2H-germanium (-3% biaxial strain in the (0001) plane) was studied in Tersoff (force field), where its lowest optical phonon at the zone centre (negative if imaginary) equals 117.6 cm⁻¹. PbGe2C (space group #160) (+1.6% biaxial strain in the (11-20) plane, other dimensions held) was studied in LAK, where its theoretical band gap equals 0.00 eV. NbWCo4 (space group #216) was studied in MACE-MPA-0 (machine-learned potential), where its volume equals 12.4 Å³ per atom. Co2Pd (space group #71) (+1.5% biaxial strain in the (001) plane) was studied in DFT (PBEsol), where its theoretical band gap equals 0.00 eV. Within DFT (PBEsol), Mn3RhN (space group #221) (+2.4% biaxial strain in the (001) plane) (remark: doubtful) is found to have a density of 8.870 g/cm³, a mean distance to the nearest neighbour of 2.019 Å, a shortest distance from Mn to its first shell of neighbours of 1.831 Å, a longest distance from Mn to its first shell of neighbours of 1.897 Å and a strain normal to the (001) plane of -1.167 %. MgZnO2 (space group #164) (-2.4% uniaxial strain along [11-20]) was studied in r2SCAN meta-GGA, where its mean electron mass equals 0.35 electron masses. Within rev-vdW-DF2, W3MoSe4Te4 (space group #6) (+2.4% uniaxial strain along [100]) is found to have a mean electron mass of 0.53 electron masses. Within GLLB-SC, NaLiTaVO6 (space group R3) is found to have a theoretical smallest direct gap of 3.742 eV. Ba3Ti4Cr2O15 (space group #5) was studied in PBE+U, where its volume equals 12.9 Å³ per atom. Within PET-OMat-S (machine-learned potential), Co3IrSi4 (space group #146) is found to have an energy of formation of -0.59 eV per atom. LiHS (space group Pmc21) (-3% uniaxial strain along [010]) was studied in DFT (PBEsol), where its energy relative to the unstrained cell equals 2.188 meV/atom and its uniaxial stress, positive in tension equals -1.429 GPa. luzonite-type In3GaAs4 (space group P-43m) (-3% uniaxial strain along [110]) was studied in DFT-LDA, where its density equals 5.755 g/cm³, its mean distance to the nearest neighbour equals 2.502 Å, its shortest distance from Ga to its first shell of neighbours equals 2.442 Å, its longest distance from Ga to its first shell of neighbours equals 2.461 Å and its mean transverse strain equals 0.855 %. Cr13In6Ga7 (space group #166) was studied in DFT (PBE), where its volume equals 16.3 Å³ per atom. A sheet of HfPtS4 (+1.5% biaxial strain in its plane) was studied in HSE03, where its theoretical band gap equals 1.53 eV. HfTaMoC3 (space group #15) was studied in revTPSS (remark: doubtful: it includes the strain energy of another functional's geometry), where its energy of formation equals -0.62 eV per atom. Within DFT (PBEsol), GaAl3Sb4 (space group Pmm2) is found to have a volume of 27.8 Å³ per atom. AlTa2C3 (space group #63) was studied in PET-OMat-S (machine-learned potential), where its volume equals 10.8 Å³ per atom. Within WC, In3Sn (space group #12) is found to have a volume of 26.4 Å³ per atom. Within r2SCAN meta-GGA, KLaHf2O6 (space group #225) is found to have a mean electron mass of 3.77 electron masses. MgLa2O4 (space group I4/mmm) (+1.6% uniaxial strain along [110]) was studied in SevenNet-0 (machine-learned potential), where its volume equals 13.9 Å³ per atom. Within SevenNet-0+D3(BJ) (machine-learned potential), CdSnSiGeO7 (space group #1) (+2% biaxial strain in the (001) plane) is found to have a volume of 12.9 Å³ per atom. Within DFT (PBEsol), In2AlAsSb2 (space group #22) (-1.5% biaxial strain in the (001) plane) (remark: doubtful) is found to have an energy relative to the unstrained cell of 3.893 meV/atom. CoWP (space group #62) (at 3 GPa) was studied in PET-MAD-S 1.6 (machine-learned potential), where its volume equals 11.9 Å³ per atom. Ga3AlPBi3 (space group #8) was studied in AM05 (remark: doubtful), where its density of states within about 0.2 eV of the Fermi level equals 0.065 states/eV per atom. Within r²SCAN+D3(BJ), SnPtS2Se2 (space group #10) is found to have a volume of 22.6 Å³ per atom. AlN (space group P-6m2) was studied in MACE-MPA-0 (machine-learned potential), where its energy of formation equals -0.71 eV per atom. As measured, AlN (wurtzite, P63mc) has a formation enthalpy of -318.4 kJ/mol (300 K). LuPb2AsO6 (space group #123) was studied in revTPSS (remark: doubtful: it includes the strain energy of another functional's geometry), where its energy of formation equals -1.64 eV per atom. Within DFT (PBE), hafnium titanate (HfTiO4) (space group #119) is found to have an energy of formation of -3.32 eV per atom. When HfTiO4 (orthorhombic alpha-PbO2 type, disordered, Pbcn) is measured, the formation enthalpy is -2034 kJ/mol (powder, 298 K, oxide-melt solution calorimetry with tabulated oxide enthalpies). Within SevenNet-0 (machine-learned potential), TaOTe (space group #65) (remark: doubtful: it relaxed to a cell whose proportions differ from the given one's by over 8%) is found to have an energy of formation of -1.27 eV per atom. Within HSE06@PBE, HfZr3S2Se6 (space group #6) is found to have a theoretical smallest direct gap of 1.000 eV. Within DFT (PBE), CdZnS2 (space group #156) (-0.75% uniaxial strain along [1-100]) is found to have a lattice constant a of 3.989 Å, a lattice constant c of 6.639 Å, a density of 4.367 g/cm³, a mean distance to the nearest neighbour of 2.409 Å, a shortest distance from S to its first shell of neighbours of 2.350 Å and a longest distance from S to its first shell of neighbours of 2.557 Å. AuAg7 (space group #25) was studied in DFT (PBEsol), where its volume equals 16.7 Å³ per atom.